First-principles data

Crystal & Symmetry & Case & Theory & Remark & Theoretical band gap [eV] & measured \\
\hline
GeSb2Se2Te2 & - & sheet, -1.5% uniaxial strain along a shortest lattice vector & r2SCAN+SOC & - & 0.21 & - \\
trigonal Pb₂HgI₆ & P3m1 & - & DFT-LDA & - & 1.21 & - \\
orthorhombic SnGe₂SiO₈ & Pmmm & +2% uniaxial strain along [010], other dimensions held & HSE06@PBE & - & 2.74 & - \\
gamma-Zn3P2O8 & P21/c & +1.5% shear strain between [001] and [010] & DFT-LDA & - & 3.85 & - \\
hexagonal AlP & P6₃mc & on the lattice of AlAs & HSE06 hybrid DFT & - & 2.91 & unstrained AlP (F-43m): band gap 2.45 eV (300 K, indirect) \\
trigonal NbW₂MoS₈ & P3m1 & +2% biaxial strain in the (0001) plane, other dimensions held & DFT-LDA & - & 0.00 & - \\
Sn3MgO4 & Amm2 & +1.6% biaxial strain in the (001) plane, other dimensions held & PBE0@PBE & - & 2.31 & - \\
rhombohedral SnPbSTe & R3m & at 6 GPa & HSE06@PBE & doubtful: the step to a band edge, which was taken from another method's bands, may not hold here & 0.00 & - \\
akimotoite (MgSiO₃) & R-3 & +3% biaxial strain in the (0001) plane & HSE06+D3(BJ)-ATM & - & 7.12 & unstrained MgSiO3 (enstatite, Pbca): band gap 8.8 eV (300 K, normal-incidence specular reflectance) \\
trigonal ordered In₀.₅Al₀.₅P & P3m1 & +2% biaxial strain in the (11-20) plane, other dimensions held & PBE0@PBE & - & 2.68 & In0.5Al0.5P (alloy, F-43m): smallest direct gap 2.61 eV (film, 6e+17 carriers per cm³, p-type cladding layer in laser structure, photoreflectance) \\
Hf3TiS8 & P2/m & +1.5% biaxial strain in the (001) plane, other dimensions held & PBE+D3(BJ) & - & 0.38 & - \\
hexagonal In₃Cl₂I & P-6m2 & - & HSE06@PBE & - & 1.65 & - \\
trigonal ordered CdSe₀.₅Te₀.₅ & P3m1 & - & LAK & - & 0.75 & - \\
tetragonal PbTiO₃ & P4mm & - & DFT (PBEsol) & - & 1.65 & - \\
rhombohedral ordered AlP₀.₅Sb₀.₅ & R3m & at 2 GPa & HSE06@PBE & - & 1.01 & - \\
In2GaSe3 & C2/m & - & HSE06@PBE & - & 1.39 & - \\
rhombohedral In₅AlN₆ & R3 & -3.6% biaxial strain in the (0001) plane & HSE06@PBE & - & 1.06 & - \\
monoclinic Cu₆SnMoS₈ & Pm & +1% biaxial strain in the (001) plane, other dimensions held & DFT (PBEsol) & doubtful: the gap is so narrow that the bands may be crossed or inverted & 0.11 & - \\
Pd3AgSn & R3m & - & DFT (PBEsol) & - & 0.00 & - \\
tetragonal WSi₂ & - & -1.5% uniaxial strain along [100] & DFT (PBE) & - & 0.00 & WSi2 (hexagonal, P6222): band gap 0.4 eV (film, from temperature dependence of resistivity, resistivity versus temperature) \\
monoclinic Sb₂S₃ & C2/m & -3% uniaxial strain along [100] & PBE+D3(BJ) & - & 0.82 & unstrained Sb2S3 (orthorhombic stibnite, Pnma): band gap 1.7 eV (single crystal, optical absorption) \\
hexagonal SnO₂ & P6₂22 & on the lattice of TiO2 & HSE03 & - & 3.66 & unstrained SnO2 (phase not stated): band gap 3.6 eV (bulk, approximate) \\
trigonal Pb₃HfTi₂O₉ & P-3m1 & -3% biaxial strain in the (10-10) plane & r2SCAN+rVV10 & - & 2.33 & - \\
monoclinic In₂Ga₃Al₃N₈ & Pm & Pm order with 43% unlike pairs & HSE06@PBE & - & 2.16 & - \\
cubic BaTiO₃ & - & - & HSE06 hybrid DFT & - & 3.03 & band gap 3.41 eV (thermal gap from high-temperature equilibrium conductivity (above 600 C), conductivity minimum vs PO2) \\
rhombohedral ordered Ga₀.₅Al₁.₅O₃ & R3 & +3% uniaxial strain along [0001], other dimensions held & PBE+D3(BJ) & - & 4.45 & Ga0.5Al1.5O3 (alloy, R-3c): band gap 7.88 eV (film, XPS energy-loss onset) \\
SnCdSSe & - & nanosheet, +0.8% biaxial strain in its plane & HSE06 hybrid DFT & - & 1.17 & - \\
ordered W₀.₅Mo₀.₅S₂ & - & nanosheet, +2.25% biaxial strain in its plane & DFT (PBE) & - & 1.21 & - \\
In3GaAs2P2 & R3m & - & DFT (PBE) & - & 0.00 & - \\
orthorhombic MgCdZn₂O₄ & Amm2 & -1% uniaxial strain along [100] & PBE0@PBE & - & 2.96 & - \\
Mg2Cd3SeTe4 & Cm & on the lattice of Mg2Zn3SeTe4 & mBJ & - & 1.75 & - \\
rhombohedral KGaSTe & R3m & - & DFT (PBEsol) & - & 0.65 & - \\